| compound | space group | system | method | volume [Å³ per atom] | experiment |
|---|---|---|---|---|---|
| hexagonal Ag1 Au1 Rb2 Se2 | P-6m2 | - | mBEEF | 30.3 | - |
| tetragonal Al2 Se4 Zn1 | I-42m | (110) biaxial strain, ε = +2% | PBEsol+U | 24.1 | unstrained Al2 Se4 Zn1 (I-4): volume 23.58 Å³/atom (diffraction) |